{"formula": "V3Mn2ReCo3Pt3", "sg": "P-1", "case": "+0.75% biaxial strain parallel to (100)", "xc": "r2SCAN", "remark": "doubtful", "electronic density of states near the Fermi level (within about 0.4 eV) [states/eV per atom]": 0.710, "spin polarisation near the Fermi level [%]": -39.09, "maximum spin magnetic moment on a single atom [μ_B]": 3.589, "strain-induced change in total energy [meV atom⁻¹]": 1.797, "average in-plane stress (σ_xx + σ_yy)/2 (tensile > 0) [GPa]": 2.730}
{"formula": "Ce2Ru2Al2C", "sg": "C2/m", "case": "-1% uniaxial strain parallel to [100]", "xc": "SevenNet-0 (machine-learned potential)", "cell volume per atom [Å^3/atom]": 18.8}
{"formula": "PbTiAs2O8", "sg": "C2/m", "case": "+4.5% biaxial strain in the (010) plane, other dimensions held", "xc": "SevenNet-l3i5 (machine-learned potential)", "strain-induced change in total energy [meV atom⁻¹]": 19.59, "average in-plane stress (σ_xx + σ_yy)/2 (tensile > 0) [GPa]": 4.317}
{"formula": "Mn2FePtNi8", "sg": "Cm", "case": "+1.6% biaxial strain in the (100) plane, other dimensions held", "xc": "PBEsol", "computed band gap [eV]": 0.00}
{"formula": "CaIn2Sb", "sg": "P4/mmm", "case": "external pressure of 3 GPa", "xc": "HISS", "computed band gap [eV]": 0.00}
{"formula": "PbMg2Se2Te", "sg": "P3m1", "xc": "r2SCAN", "cell volume per atom [Å^3/atom]": 25.2}
{"formula": "As2SSe2", "sg": "R-3m", "case": "uniaxial [11-20] strain of +2.4%, laterally clamped", "xc": "LAK", "effective mass of electrons [m0]": 0.19}
{"formula": "Ti2Co2Cu2PbAl", "sg": "P-4m2", "case": "on the lattice of Ti2Co2Cu2GaAl", "xc": "v2-sregTM", "computed band gap [eV]": 0.00}
{"formula": "Fe3AlInSi3", "sg": "P-1", "case": "+1% biaxial strain parallel to (001)", "xc": "r2SCAN", "strain-induced change in total energy [meV atom⁻¹]": 2.654, "average in-plane stress (σ_xx + σ_yy)/2 (tensile > 0) [GPa]": 3.336}
{"formula": "VFe5Al2", "sg": "R-3m", "xc": "MACE-MPA-0 (machine-learned potential)", "remark": "without LO-TO splitting", "highest phonon wavenumber at q = 0 (without LO–TO splitting) [cm^-1]": 357}
{"formula": "BaAuP", "sg": "I-4m2", "xc": "r2SCAN", "heat of formation [eV atom⁻¹]": -0.97}
{"formula": "Na2H11PO8", "sg": "Pmn21", "xc": "PET-OMat-S+D3(BJ) (machine-learned potential)", "remark": "without LO-TO splitting", "highest phonon wavenumber at q = 0 (without LO–TO splitting) [cm^-1]": 3508}
{"formula": "cubic CaSiO3 perovskite", "sg": "Pm-3m", "xc": "LDA (VWN)", "directional harmonic mean hole mass ⟨1/m_h*⟩⁻¹ [m0]": 0.862}
{"formula": "GaTaO4", "sg": "Cmmm", "xc": "MS2", "remark": "doubtful: it includes the strain energy of another functional's geometry", "heat of formation [eV atom⁻¹]": -2.41}
{"formula": "RbRuS2", "sg": "C2/c", "case": "external pressure of 3 GPa", "xc": "r2SCAN", "remark": "doubtful: the average over energy may be far from the value at the Fermi level itself, and can even change the other way", "electronic density of states near the Fermi level (within about 0.2 eV) [states/eV per atom]": 0.600}
{"formula": "La2Mn2CSi2", "sg": "C2/m", "xc": "PET-OMat-S (machine-learned potential)", "cell volume per atom [Å^3/atom]": 18.2}
{"formula": "PbMoF6", "sg": "R-3m", "xc": "LDA", "magnetic moment [μB per atom]": 0.25}
{"formula": "MoNbC2", "sg": "P-6m2", "case": "external pressure of 5 GPa", "xc": "PBEsol", "cell volume per atom [Å^3/atom]": 10.3}
{"formula": "CoSnF6", "sg": "I4/m", "case": "↑↓↑↓ spin stacking of (101) planes", "xc": "PBEsol", "remark": "doubtful: the cells may differ in a second way, such as a distortion that only some of them made, so their differences needn't come from the stated change", "cell volume per atom [Å^3/atom]": 13.6, "experimental value": "CoSnF6 (R-3): volume 13.65 Å³/atom (diffraction)"}
{"formula": "Na2FeH4", "sg": "Fmmm", "case": "↑↑ spin arrangement", "xc": "PBEsol+SOC", "electronic density of states near the Fermi level (within about 0.4 eV) [states/eV per atom]": 0.394, "maximum spin magnetic moment on a single atom [μ_B]": 1.064, "largest magnitude of the atomic orbital moment μ_L [μ_B]": 0.081}
{"formula": "Rb2AgBr7", "sg": "I4/mmm", "xc": "MS-PBEl", "remark": "doubtful: it includes the strain energy of another functional's geometry", "heat of formation [eV atom⁻¹]": -0.83}
{"formula": "ScAl6GaN8", "sg": "P3m1", "xc": "SevenNet-0+D3(BJ) (machine-learned potential)", "arithmetic mean of the Voigt and Reuss shear moduli [GPa]": 87.97, "modulus of elasticity (Hill average) [GPa]": 229.8, "elastic modulus C11 [GPa]": 330.9, "elastic modulus C12 [GPa]": 149.6, "elastic modulus C13 [GPa]": 120.9, "elastic modulus C33 [GPa]": 335.8}
{"formula": "Ta2MnCuPt12", "sg": "I4/mmm", "case": "+1% (001) biaxial strain, out-of-plane dimension fixed", "xc": "PET-OMat-S (machine-learned potential)", "strain-induced change in total energy [meV atom⁻¹]": 4.708, "average in-plane stress (σ_xx + σ_yy)/2 (tensile > 0) [GPa]": 4.696}
{"formula": "Rb4NaLiB2P4", "sg": "Cm", "case": "fixed K4NaLiB2P4 cell", "xc": "PBEsol", "computed minimum direct energy gap [eV]": 1.969}